Computed values

According to PBE, Mo3ReS6Se2 in Cm has a DOS near E$_F$ (about ±0.4 eV) of 0.263 states/eV per atom.
At the rSCAN level, Hf$_2$ZrW$_3$N$_6$ in P3 shows a DOS near E$_F$ (about ±0.4 eV) of 0.151 states/eV per atom.
According to r²SCAN+rVV10, a neutral zirconium-on-molybdenum antisite in ZrMoS$_4$ in P$\bar{6}$m2 (supercell size: 24 atoms) (remark: doubtful: the average over energy may be far from the value at the Fermi level itself, and can even change the other way) has a DOS near E$_F$ (about ±0.4 eV) of 0.291 states/eV per atom.
At the r2SCAN level, ZrTi2N3 in P-3m1 shows a DOS near E$_F$ (about ±0.4 eV) of 0.380 states/eV per atom.
At the PBEsol level, SnGe$_5$Si$_2$ in P3m1 shows a DOS near E$_F$ (about ±0.4 eV) of 0.096 states/eV per atom.
At the rSCAN level, WMoSi4 in P21/m shows a DOS near E$_F$ (about ±0.4 eV) of 0.094 states/eV per atom.
According to revPBE, MoP (molybdenum phosphide) in P6$_3$/mmc has a DOS near E$_F$ (about ±0.4 eV) of 0.412 states/eV per atom.
According to LDA, a neutral Ba vacancy in BaFe2Se3 in Cmcm (24-atom cell) has a DOS near E$_F$ (about ±0.4 eV) of 0.700 states/eV per atom.
According to r2SCAN, an oxygen substitutional on carbon (site 1 of 2) in HfTa$_2$C$_3$ in C2/m (site fraction 1/15) has a DOS near E$_F$ (about ±0.4 eV) of 0.258 states/eV per atom.
According to LDA, a germanium substitutional on arsenic in Ga$_4$N$_3$As in P3m1 (site fraction 1/4) has a DOS near E$_F$ (about ±0.4 eV) of 0.104 states/eV per atom.
At the rev-vdW-DF2 level, NbMoWReS$_8$ in Pmm2 shows a DOS near E$_F$ (about ±0.4 eV) of 0.409 states/eV per atom and an enthalpy of mixing ΔH$_{mix}$ from the Pmm2 end members NbW$_2$ReS$_8$ and NbMo$_2$ReS$_8$ of -0.352 meV per atom.
At the optB88-vdW level, a neutral Nb vacancy (3-fold site) in Nb3AlC2 in P63/mmc (48-atom cell) shows a DOS near E$_F$ (about ±0.4 eV) of 0.313 states/eV per atom.
According to r2SCAN, face-centered cubic aluminum has a DOS near E$_F$ (about ±0.4 eV) of 0.382 states/eV per atom, an intraband plasma frequency ω$_p$ (isotropic average) of 12.34 eV and a direction-averaged ρλ of 5.380 10⁻¹⁶ Ω m². Experiment gives it a plasma energy of 14.98 eV and a product of resistivity and mean free path of 7.6 10⁻¹⁶ Ω m² (single crystal, by Fuchs' model, residual resistivity against thickness).
At the WC level, La$_6$In$_8$ICl in I4/m shows a DOS near E$_F$ (about ±0.4 eV) of 0.475 states/eV per atom.
At the PBEsol level, a germanium substitutional on boron (next to 4 N) in B$_4$N$_3$As in Pmm2 (with 12.5% germanium) shows a DOS near E$_F$ (about ±0.4 eV) of 0.161 states/eV per atom.
At the PBE level, a tellurium substitutional on bismuth in half-Heusler MgCuBi (site fraction 1/8) shows a DOS near E$_F$ (about ±0.4 eV) of 0.239 states/eV per atom.
According to WC, neutral interstitial nitrogen in rock salt hafnium nitride (supercell size: 32 atoms) (remark: doubtful: the differences between the cells may be largely numerical noise or rounding) has a DOS near E$_F$ (about ±0.4 eV) of 0.285 states/eV per atom.
According to PBEsol, a phosphorus substitutional on nitrogen (next to 2 Cr and 4 Hf) in Hf$_4$CrN$_5$ in I4/m (site fraction 1/15) has a DOS near E$_F$ (about ±0.4 eV) of 0.375 states/eV per atom, a spin polarization P close to the Fermi level of 12.99 %, a net spin magnetization integrated over the cell of 6.175 μB and a maximum site-projected spin moment of 2.204 μB.
According to TPSS, a neutral silicon-on-tin antisite (next to 3 Ge and 1 Si) in Sn$_2$GeSi in P3m1 (supercell size: 32 atoms) has a DOS near E$_F$ (about ±0.4 eV) of 0.152 states/eV per atom.
At the r2SCAN level, a neutral Cu interstitial in SrCuSb in P63/mmc (24-atom cell) (remark: doubtful) shows a DOS near E$_F$ (about ±0.4 eV) of 0.175 states/eV per atom.
At the PBE level, a substitutional magnesium impurity in hcp titanium (with 6.25% magnesium) shows a DOS near E$_F$ (about ±0.4 eV) of 1.276 states/eV per atom.
According to WC, a two-dimensional crystal of TiW$_3$Te$_6$S$_2$ has a DOS near E$_F$ (about ±0.4 eV) of 0.471 states/eV per atom.
According to GFN1-xTB (tight binding), a neutral S vacancy (site 4 of 8) in NbWMo2S8 in P3m1 (36-atom cell) has a DOS near E$_F$ (about ±0.4 eV) of 0.292 states/eV per atom.
At the PBE level, a carbon substitutional on nitrogen in InGaNAs in R3m (site fraction 1/7) shows a DOS near E$_F$ (about ±0.4 eV) of 0.125 states/eV per atom.
According to LDA, a neutral Si-on-Ni antisite in Ni3Si in Pm-3m (32-atom cell) has a DOS near E$_F$ (about ±0.4 eV) of 0.507 states/eV per atom.
At the PBEsol level, a vanadium substitutional on titanium in TiAu$_4$ in I4/m (with 16.7% vanadium) shows a DOS near E$_F$ (about ±0.4 eV) of 0.545 states/eV per atom, a spin polarization P close to the Fermi level of 21.85 %, a net spin magnetization integrated over the cell of 2.203 μB and a maximum site-projected spin moment of 1.965 μB.
According to PBE, a neutral Ti-on-V antisite in Ti3V2Si3 in P63/mcm (32-atom cell) has a DOS near E$_F$ (about ±0.4 eV) of 0.669 states/eV per atom.
At the PBEsol level, a neutral C-on-Ge antisite (next to 3 C) in Ge3C in R3m (28-atom cell) shows a DOS near E$_F$ (about ±0.4 eV) of 0.266 states/eV per atom.
At the PBEsol level, Ni$_4$Bi$_3$AsP$_4$ in P1 shows a DOS near E$_F$ (about ±0.4 eV) of 0.411 states/eV per atom and an enthalpy of mixing ΔH$_{mix}$ from the Pca21 end members NiAsP and NiBiP of 33.99 meV per atom.
At the SCAN level, YBa$_2$Cu$_3$O$_7$ in Pmmm (remark: doubtful) shows a DOS near E$_F$ (about ±0.4 eV) of 0.270 states/eV per atom.
According to MS2, HfTi$_3$Si$_8$ in C2 has a DOS near E$_F$ (about ±0.4 eV) of 0.269 states/eV per atom.
At the r²SCAN+SOC level, MoB-type tungsten monoboride shows a DOS near E$_F$ (about ±0.4 eV) of 0.280 states/eV per atom.